Calculated properties

formula & symmetry & system & lab value & method & remark & result \\
\hline
Ca3SnSe4 & #123 & - & - & a search for surface states (r2SCAN+rVV10) & may differ on a face or cut of like energy & calculated extent of unoccupied surface states into the band gap 0.00 eV; calculated energy by which filled surface states extend into the bandgap 0.28 eV; calculated portion of the bandgap spanned by surface states 0.28 eV \\
La2IrGa (20-1) & #11 & - & - & r2SCAN+rVV10 & - & electron work function 2.75 eV \\
Ag2CuTaTe4 & #111 & - & - & r²SCAN & - & mean atomic volume 31.0 Å3/atom \\
ZnSnO2 & #12 & - & - & the study of doping limits (r2SCAN, against HSE06's band edges) & - & p-type doping limit relative to the valence band maximum 0.69 eV \\
stannite Cu2CdGeS4 & - & - & Cu2CdGeS4 (orthorhombic wurtzite-like, Pmn21): band gap 2.05 eV (quoted from earlier experiment) & r²SCAN & - & calculated minimum direct energy gap 0.74 eV \\
Tl2Cu2ZrTe4 (40-3) & #12 & - & - & r2SCAN+rVV10 & - & surface energy σ 0.35 J/m2 \\
B19 VPt & Pmma & - & VPt (P4/mmm): volume 14.08 Å³/atom (diffraction) & r²SCAN & - & mean atomic volume 14.3 Å3/atom \\
Zr5Sn3 & #193 & - & - & r2SCAN+rVV10 & - & bulk modulus 114 GPa \\
Cd5Se4S & R3m & - & - & r2SCAN+rVV10 & - & bulk modulus 56 GPa \\
Th2Al (310) & #140 & - & - & r2SCAN+rVV10 & - & surface energy σ 1.55 J/m2 \\
triclinic CaGe2O5 & - & - & - & r²SCAN & - & total magnetic moment per atom 0.00 μB/atom \\
2H-BaMnO3 & #194 & - & - & r²SCAN & - & G 29 GPa; tensile modulus 78 GPa \\
cubic double perovskite Ba2YMoO6 (100) & - & - & - & r²SCAN & - & surface energy σ 1.06 J/m2 \\
NiPdTe (001) & #129 & - & - & RPBE & on (001), next to Ni, Pd and Te & dissociative adsorption barrier of gas-phase N2 (RPBE) 5.35 eV; RPBE energy of the N2 dissociation transition state relative to the gas-phase molecule and clean surface 5.347 eV; E_ads(dissociated N2, adjacent fragments, RPBE) 4.89 eV \\
GaAlSb2 & #160 & temperature: 300, carriers: holes, doping: 19 & - & AMSET in r2SCAN with spin-orbit coupling & - & μ_h (AMSET, 300 K) 676 cm²/(V s); p-type Seebeck coefficient S (10¹⁹ cm⁻³, 300 K, AMSET) 243 uV/K; (S²σ)_max for hole doping (AMSET, T = 300 K) 33.9 μW/(cm K²) \\
Pd8Ge2Te & #12 & - & - & r²SCAN & - & formation energy per atom -0.41 eV/atom \\